Calculated properties

According to r²SCAN, CuNbO3 in Pnma has an electron DOS mass mde of 2.2 mₑ, a Nc at 300 K of 8.1e+19 cm^-3, a spacing of the two lowest CBs of 0.00 eV, a hole effective mass of 5.9 mₑ, a m*_DOS,h of 11 mₑ and an effective density of states for holes at T = 300 K of 9.5e+20 cm^-3. At the r²SCAN level, K₃BaPu₂O₉ in Cm shows a formation enthalpy of -2.48 eV atom⁻¹. According to r²SCAN, CsCm₂Ti₂NbO₁₀ in Cm has a spacing between the uppermost valence band and the next one of like spin of 0.00 eV. At the r²SCAN level, Li₃TlCl₆ in R3 shows an average partial charge on lithium by Bader partitioning of 0.92 e, an average partial charge on thallium by Bader partitioning of 1.41 e and an average partial charge on chlorine by Bader partitioning of -0.69 e. According to r2SCAN+rVV10, C₁₂H₈BrCuN₂ in P1̄ has a bulk elastic modulus of 10 GPa. According to r²SCAN, K2CO3 in P21/c has a splitting of the top two valence bands of 0.00 eV. According to r²SCAN, Ni₃Zn₂Ge in P3̄m1 has a ratio of absorption cross-section to particle volume for a small sphere suspended in water at wavelengths of 400 to 700 nm of 24 μm²/μm³ and a ratio of absorption cross-section to particle volume for a small sphere suspended in water at wavelengths of 700 to 1350 nm of 8.1 μm²/μm³. According to r2SCAN + spin-orbit coupling, NaLi₂BiBr₆ in R3 has a spin splitting of the valence band of 120 meV, a conduction-band spin splitting Δc of 58 meV and a conduction-band spin-splitting coefficient α of 0.27 eV Å. At the r2SCAN+U level, KCa₂PuO₆ in R3 shows a plutonium site moment of 1.27 Bohr magnetons. At the r²SCAN level, PdPtAuB in R3m shows a perceptual lightness L* of 77, a CIE 1976 a* coordinate of 3, a CIELAB b* of 5 and a CIELAB chroma of 6. At the r2SCAN+U level, Cs₂KMoF₆ in Fm3̄m shows a shear modulus of elasticity of 18.4 GPa, an elastic modulus (E) of 47.6 GPa, a Poisson ratio of 0.29, a ρ of 4.36 g/cm^3, a hydrostatic bulk modulus of 38.4 GPa and an A^U of 1.1. As measured, Cs2KMoF6 (Fm-3m) has a density of 4.32 g/cm³ (elpasolite, powder). According to r²SCAN, MgHfTa in Cmme has an average partial charge on magnesium by Bader partitioning of 0.79 e, an average partial charge on hafnium by Bader partitioning of -0.48 e and an average partial charge on tantalum by Bader partitioning of -0.24 e. At the r²SCAN level, ZrB₁₂ in Fm3̄m shows an elastic stiffness constant C11 of 449 GPa, an elastic stiffness constant C12 of 135 GPa and an elastic stiffness constant C44 of 268 GPa. When it is measured, the C11 is 443 GPa (low-temperature measurement), the C12 is 129 GPa (low-temperature measurement) and the C44 is 265 GPa (low-temperature measurement). According to r2SCAN+rVV10, Y₃Sb₂As in I4/mmm has an ε2^inter(3 eV) of 11 and an ε2^inter(5 eV) of 11. According to r²SCAN, Ti2FeNi in P4/mmm has a ratio of absorption cross-section to particle volume for a small sphere suspended in water at wavelengths of 400 to 700 nm of 12 μm²/μm³ and a ratio of absorption cross-section to particle volume for a small sphere suspended in water at wavelengths of 700 to 1350 nm of 5.9 μm²/μm³. According to r²SCAN, Cr2Co3Ni3 in Pmmm has a bare Drude plasma energy of 3.79 eV, a minimum Drude plasma frequency over polarization directions of 3.47 eV, a lowest plasmon frequency of 11.53 eV, a LSPR quality factor −ε′/ε″ (λ = 633 nm) of 0.11, a solar absorptance of an opaque sample of 33 % and a visible transmittance T_vis at a film thickness of 10 nm of 9 %. According to r2SCAN shifted to the HSE06 gap, ordered Mg₀.₅Hg₀.₅SiAs₂ in I4̄ has a refractive index at 589 nm (E ⊥ c) of 4.07 and a n (E ∥ c, λ = 589 nm) of 4.00. At the r²SCAN level, Mn₂Os(CN)₆ in P3̄1m shows a mh (∥ ab) of 2.6 mₑ and an effective hole mass along the crystallographic c axis of 0.94 mₑ. At the r²SCAN level, BaCu2Sn in P63/mmc shows a Vzz at the Ba nucleus of -10.9 ×10²¹ V/m², a (Vxx − Vyy)/Vzz at the Ba site of 0.00, a magnitude of e²qQ/h at the Ba site of 62.2 MHz, a highest ν_NQR(Ba) of 31.1 MHz, a Vzz at the Cu nucleus of 6.07 ×10²¹ V/m² and a (Vxx − Vyy)/Vzz at the Cu site of 0.00. According to r2SCAN+rVV10, Hg2In2ClF in Pmc21 has a bare Drude plasma energy of 1.87 eV, a minimum Drude plasma frequency over polarization directions of 0.54 eV, a lowest plasmon frequency of 9.35 eV, an onset of interband transitions of 0.52 eV, a solar absorptance of an opaque sample of 55 % and a visible transmittance T_vis at a film thickness of 10 nm of 27 %. According to r2SCAN+rVV10, RbInP₂Se₆ in P1̄ has a formation enthalpy of -0.56 eV atom⁻¹. According to r²SCAN, Y₂Rh₃GaSi₄ in P4̄m2 has an ε2^inter(3 eV) of 12 and an ε2^inter(5 eV) of 8.4. According to r2SCAN+rVV10, C₁₅H₁₃NO₂ in P1̄ has an average partial charge on carbon by Bader partitioning of 0.00 e, an average partial charge on hydrogen by Bader partitioning of 0.05 e, an average partial charge on oxygen by Bader partitioning of -0.51 e and an average partial charge on nitrogen by Bader partitioning of 0.32 e. At the r2SCAN+U level, BaMnSi₃O₉ in P6̄c2 shows a bulk elastic modulus of 130 GPa.